Q: What does DFT-r2SCAN give for Pb$_{4}$MnSe$_{2}$Te$_{3}$ (I4mm) (remark: not the ground state; doubtful)?
A: The direction-averaged hole mass m$_{h}$ (harmonic mean) is 0.343 m_0.

Task: estimate the DFT-PBEsol result for RhAu8 (I4/mmm) (+3% uniaxial strain along [001], other dimensions held).
Answer: density of states within about 0.2 eV of the Fermi energy 0.491 states/eV per atom, strain energy per atom 8.271 meV per atom and uniaxial stress (tension positive) 5.418 GPa

Task: estimate the r2SCAN+D3(BJ) result for Bi$_{2}$Ge$_{3}$O$_{9}$ (P6$_{3}$/m) (-1.2% biaxial strain in the (11-20) plane).
Answer: volume 14 Å^3/atom
In the lab, unstrained Bi2Ge3O9 (P63/m) shows a volume of 14.86 Å³/atom (diffraction).

Task: estimate the DFT-PBEsol result for ZrMoSi$_{4}$C$_{6}$ (Pmm2).
Answer: density of states within about 0.4 eV of the Fermi energy 0.189 states/eV per atom

Task: estimate the PET-OMat-S (machine-learned potential) result for TaRhPdZn (I-4m2) (remark: without LO-TO splitting).
Answer: highest-frequency Γ mode without LO–TO splitting 205 1/cm

Q: What does DFT-PBEsol give for ordered RhAl$_{0.625}$Ga$_{0.375}$ (P1) (P1 order with 50% unlike pairs)?
A: The formation enthalpy is -0.8 eV per atom.

Q: What does MS0 give for Cs$_{2}$NaVI$_{6}$ (P$\bar{3}$m1) (+3% shear strain between [1-100] and [0001]) (remark: doubtful: the average over energy may be far from the value at the Fermi level itself, and can even change the other way)?
A: The density of states within about 0.2 eV of the Fermi energy is 0.527 states/eV per atom.

Task: estimate the r2SCAN+SOC result for Ag$_{3}$Cu$_{3}$Ga$_{2}$ (Pmmm).
Answer: volume 15 Å^3/atom

Q: What does BLYP give for NiGaSe$_{2}$ (Pmn2$_{1}$) (remark: doubtful: it includes the strain energy of another functional's geometry)?
A: The total energy with respect to the I$\bar{4}$2d-ordered phase is 19.56 meV per atom.

Q: What does PBEsol+SOC give for Y$_{2}$TiCoSi$_{2}$ (P$\bar{4}$m2)?
A: The density of states within about 0.2 eV of the Fermi energy is 0.999 states/eV per atom, the maximum spin magnetic moment on a single atom is 0.199 μ_B and the maximum absolute local orbital moment is 0.004 μ_B.

Q: What does HSE06+D3(BJ) give for NbWMoS$_{6}$ (P3m1)?
A: The density of states within about 0.2 eV of the Fermi energy is 0.218 states/eV per atom, the modulus of rigidity (Hill average) is 54.36 GPa, the Young's modulus (Voigt–Reuss–Hill average) is 131.1 GPa, the single-crystal elastic constant C11 is 256.3 GPa, the single-crystal elastic constant C12 is 68.14 GPa and the single-crystal elastic constant C13 is 14.85 GPa.

Q: What does r2SCAN+rVV10 give for CrSBr (Pmmn)?
A: The maximum spin magnetic moment on a single atom is 3.055 μ_B.
In the lab, it shows an ordered moment of 3.09 μB (for Cr, at 1.8 K, by neutron diffraction, on a powder).

Task: estimate the optB88-vdW result for Au$_{4}$B (R$\bar{3}$m) (remark: doubtful: it includes the strain energy of another functional's geometry).
Answer: formation enthalpy 0.3 eV per atom

Q: What does DFT-r2SCAN give for Ba$_{3}$MoO$_{6}$ (C2/m)?
A: The strong optical absorption onset E$_{onset}$ at 10 μm⁻¹ is 3.305 eV, the reflectance at 589 nm is 16.89 %, the real refractive index (589 nm) is 2.396, the extinction coefficient k at 589 nm is 0.000, the real refractive index (193 nm) is 2.333 and the extinction coefficient k at 193 nm is 0.430.

Task: estimate the DFT-PBEsol result for ordered In$_{0.5}$Ga$_{0.5}$P (P3m1) (-0.75% biaxial strain in the (0001) plane).
Answer: m$_{e}$* 0.09 m_0
In experiments on In0.5Ga0.5P (alloy, F-43m), the electron mass is 0.092 m_e (film, optically detected cyclotron resonance).

Task: estimate the BEEF-vdW result for CrPt4NiP (P4/mmm).
Answer: density of states within about 0.2 eV of the Fermi energy 0.921 states/eV per atom, spin polarisation in the vicinity of the Fermi level 81.86 % and maximum spin magnetic moment on a single atom 2.953 μ_B

Q: What does PET-OMat-S (machine-learned potential) give for CoPt$_{4}$Fe$_{3}$ (I4/mmm) (remark: not the ground state)?
A: The modulus of rigidity (Hill average) is 90.35 GPa, the Young's modulus (Voigt–Reuss–Hill average) is 230.6 GPa, the highest Gamma-point phonon wavenumber of the calculated cell is 250.6 1/cm, the Hill-averaged Poisson ratio is 0.276, the polycrystalline P-wave velocity is 4.401 km/s and the transverse acoustic velocity v$_{T}$ in polycrystalline form is 2.447 km/s.

Q: What does DFT-PBEsol give for Cd$_{2}$Pb$_{4}$Se$_{3}$S$_{3}$ (P1) (on the lattice of Cd2Hg4Se3S3)?
A: The calculated E$_{g}$ is 1.1 eV.

Task: estimate the DFT-PBEsol result for Cr$_{6}$FePd$_{5}$ (Immm) (remark: doubtful).
Answer: volume 13 Å^3/atom

Q: What does DFT-PBEsol give for Hf$_{2}$TaGe$_{6}$ (C222)?
A: The formation enthalpy is -0.5 eV per atom.

Q: What does DFT-HSE06 give for KGeP (P6$_{3}$mc)?
A: The calculated E$_{g}$ is 1.4 eV.

Q: What does MS1 give for Co2FePtNi2 (P4mm)?
A: The total magnetic moment per atom is 1.4 Bohr magnetons per atom.

Task: estimate the DFT-PBEsol result for Sc2CuAgTe4 (Ima2).
Answer: m$_{e}$* 0.38 m_0

Task: estimate the PBEsol+U result for ScCr2AlO6 (R3) (+1.6% uniaxial strain along [0001]).
Answer: total magnetic moment per atom 0.6 Bohr magnetons per atom

Task: estimate the HSE06+D3 result for C4H8N2O2Te (P-1).
Answer: calculated direct band gap 3.054 eV and direction-averaged hole mass m$_{h}$ (harmonic mean) 2.272 m_0

Q: What does DFT-r2SCAN give for LuP5Y4 (I4/m, no. 87) (+1% (001) biaxial strain)?
A: The reflectance at 589 nm is 36.33 %, the real refractive index (589 nm) is 3.318, the extinction coefficient k at 589 nm is 1.483, the real refractive index (193 nm) is 1.971 and the extinction coefficient k at 193 nm is 2.069.

Task: estimate the MACE-MPA-0+D3(BJ) (machine-learned potential) result for CdTe.
Answer: volume 35 Å^3/atom
Experimentally, CdTe (F-43m) has a volume of 34.01 Å³/atom (diffraction).

Task: estimate the rev-vdW-DF2 result for PdSe$_{5}$SF$_{2}$ (P1).
Answer: m$_{e}$* 0.78 m_0

Q: What does DFT-PBEsol give for La$_{2}$P (I4/mmm) (-2.25% biaxial strain in the (001) plane)?
A: The volume is 25 Å^3/atom.

Q: What does DFT-r2SCAN give for HfRhIn5 (P4/mmm)?
A: The volume is 22 Å^3/atom.

Q: What does DFT-PBEsol give for USb$_{2}$ (P4/nmm) (+0.5% uniaxial strain along [100])?
A: The cell length c is 8.503 angstrom, the calculated density is 10.40 g/cc, the average nearest-neighbor distance is 3.050 angstrom, the smallest first-neighbour distance of antimony is 3.007 angstrom, the longest Sb–X distance (X = first-shell neighbor) is 3.207 angstrom and the strain averaged over the two transverse directions is -0.208 %.
In the lab, unstrained USb2 (P4/nmm) shows a = 4.272, c = 8.741 Å (diffraction). In the lab, unstrained USb2 (tetragonal, P4/nmm) shows a density of 10.04 g/cm³.

Q: What does DFT-HSE06 give for Fe7Ni2 (P-3m1) (+3.6% biaxial strain in the (0001) plane)?
A: The calculated E$_{g}$ is 0.0 eV.